DFT results

[DFT-PBEsol] GaIn₃N₃As (112̄0) [P3m1], t_film = 7.1 Å: electron affinity χ = 4.50 eV
[DFT-PBEsol] Y₂O₃ (001) [P4̄2₁c], t_film = 5.9 Å: electron affinity χ = 1.63 eV [experiment: Y2O3 (Ia-3): electron affinity 1.84 eV]
[DFT-PBE] Ga₃B₂As₄Sb (112̄0) [R3m], t_film = 3.9 Å: electron affinity χ = 3.96 eV
[HSE06@PBE] perovskite MgNaF₃ (001) [Pnma], t_film = 8.0 Å: electron affinity χ = 1.78 eV
[DFT-PBE] CaCN₂ (112̄0) [R3̄m], t_film = 3.7 Å: electron affinity χ = 1.96 eV
[DFT-PBE] Mg₂SO (110) [P4/mmm], t_film = 14.6 Å: electron affinity χ = 2.67 eV
[DFT (LDA)] Ga8TeSe3S4, sheet (remark: doubtful): electron affinity χ = 4.28 eV
[DFT-PBE] Sn3Ge3SeS2Te3 [Cm], (010) surface, 18.6 Å film: electron affinity χ = 4.00 eV
[DFT-PBEsol] Sc₄YN₅ (100) [C2/m], t_film = 18.6 Å: electron affinity χ = 3.62 eV
[DFT-PBEsol] SrCaH4, (010) film, about 14 Å thick (on the ordered crystal's own axes), with F for the outermost H: electron affinity χ = 1.06 eV
[rVV10] SnS₂ (110) [I4̄2d], t_film = 13.0 Å: electron affinity χ = 5.27 eV [experiment: SnS2 (P-3m1): electron affinity 4.16 eV (single crystal, 300 K, slight surface contamination, possible band bending, XPS and IPES)]
[DFT-r2SCAN] MgSrO₂ (001) [Pnma], t_film = 11.4 Å: electron affinity χ = 2.48 eV
[PBE0@PBE] SnGeO₄ (100) [P4̄2₁m], t_film = 6.9 Å: electron affinity χ = 5.63 eV
[DFT (LDA)] InBSb2 [P3m1], (11-20) surface, 8.1 Å film: electron affinity χ = 4.37 eV
[PBE+D3] kawazulite (Bi₂Te₂Se), freestanding sheet, 2-layer stack: electron affinity χ = 4.59 eV
[r²SCAN+D4] ZnCd₂S₃ (100) [C2], t_film = 12.0 Å: electron affinity χ = 4.14 eV
[DFT-PBE] AlGaInP₃ (112̄0) [P3m1], t_film = 7.9 Å: electron affinity χ = 4.02 eV
[r²SCAN+D3(BJ)] AlGaIn₂N₄ (112̄0) [P3m1], t_film = 6.7 Å: electron affinity χ = 4.36 eV
[optB86b-vdW] MoSTe [P3̄m1], freestanding sheet, 2-layer stack: electron affinity χ = 5.14 eV
[DFT-PBE] Zn₄MgO₅ (100) [I4̄], t_film = 3.6 Å: electron affinity χ = 4.68 eV [experiment: Zn0.8Mg0.2O (P63mc): electron affinity 3.7 eV (film, UPS and UV-vis Tauc gap)]
[DFT-r2SCAN] PbSn₄S₃Te₂ (112̄0) [R3m], t_film = 4.3 Å: electron affinity χ = 3.44 eV
[vdW-DF-cx] Bi₂Sb₂SeTe₅ [Pm], freestanding sheet, 2-layer stack (remark: doubtful): electron affinity χ = 4.65 eV
[LAK] ZnPtO₂ [P4/nmm], freestanding sheet, number of layers: 1: electron affinity χ = 4.67 eV
[DFT-PBEsol] BaPCl (010) [Cc], t_film = 4.7 Å: electron affinity χ = 2.58 eV